cuprous cyanide (P6₃mc) | r²SCAN | ρ_calc 4.20 g cm⁻³ | energy of cohesion 5.01 eV/atom [expt.: CuCN (phase not stated): density = 2920 kg/m³, or 2.92 g/cm³ (298 K)]
Sc-Mg-In compound ScMgIn (P3m1), (01-11) face | r²SCAN | specific surface energy 1.1 J/m²
lithium silver fluoride Li₃Ag₂F₁₂ (Cmm2) | r²SCAN | magnetization M 0.0 μ_B/atom
Ba2ZrReO6 (Fm-3m) | PBE0 | E_form -2.8 eV/atom
Li5CuAs2 (Pmmn) | GLLB-SC | computed difference between the direct and fundamental band gaps (GLLB-SC) 0.95 eV
Fe2O3 (P21/m) | r2SCAN+U | E_form -1.6 eV/atom [expt.: Fe2O3 (trigonal, R-3c): formation enthalpy = -824 kJ/mol]
sodium vanadium selenide NaVSe₂ (P2/c) | PBE | maximum on-site magnetic moment 1.84 μB | magnetic polarization J 0.28 T | unsigned degree of spin polarisation at EF 100 % | energy change from FM to the most stable non-FM ordering 30 meV per magnetic atom
BrF₄Tl₅ (P4) | r2SCAN+rVV10 | E_form -1.6 eV/atom
TlCu2FeS3 (Pma2) | r²SCAN | magnetization M 0.0 μ_B/atom
neodymium silver arsenide NdAgAs₂ (P4/nmm) | PBE | E_form -0.8 eV/atom
cobalt niobium oxide CoNbO₄ (C2/m), non-spin-polarized | r2SCAN+U | E_form -2.2 eV/atom
defect chalcopyrite cadmium aluminum selenide (I-4) | G0W0@r2SCAN | minimum direct band gap Eg (G0W0 on r2SCAN) 3.71 eV | minimum direct gap minus fundamental gap from G0W0 on top of r2SCAN 0.00 eV [expt.: band gap = 3.08 eV (13 K, optical energy gap)]
F₂KOW (I2₁2₁2₁) | r2SCAN+rVV10 | E_form -2.1 eV/atom
silver copper fluoride Ag₂CuF₄ (Cmce) | r²SCAN | maximum on-site magnetic moment 0.73 μB | magnetic polarization J 0.00 T | energy change from FM to the most stable non-FM ordering -2 meV per magnetic atom
LaFeN2 (P3121) | r2SCAN linear response, Monte Carlo | Néel point calculated by the linear-response method 1623 K
CFe₅Si₃ (P6₃/mcm) | PBEsol | maximum on-site magnetic moment 1.18 μB | magnetic polarization J 0.71 T | unsigned degree of spin polarisation at EF 16 % | energy change from FM to the most stable non-FM ordering 11 meV per magnetic atom
Br₂Pd₃S₄ (C2/m) | optB86b-vdW | E_form -0.3 eV/atom
copper vanadium chloride Cu₄VCl₇ (F-43m) | r2SCAN+U | compression modulus 45 GPa
Li5Mn4O10 (P1) | r2SCAN+U | E_form -2.1 eV/atom
BeHfF6 (Fm-3m) | r²SCAN | E_form -3.8 eV/atom
cesium strontium fluoride Cs₂SrF₄ (I4/mmm) | HSE06 | computed bandgap energy 7.7 eV
strontium cobalt chromium oxide Sr₂CoCrO₅ (Ima2) | r2SCAN+U | magnetization M 0.0 μ_B/atom
PtGeI6 (R-3) | rev-vdW-DF2 | magnetization M 0.0 μ_B/atom
tin rhenium fluoride SnReF₈ (P4/mmm) | r2SCAN+rVV10 | maximum on-site magnetic moment 1.34 μB | magnetic polarization J 0.00 T | energy change from FM to the most stable non-FM ordering -155 meV per magnetic atom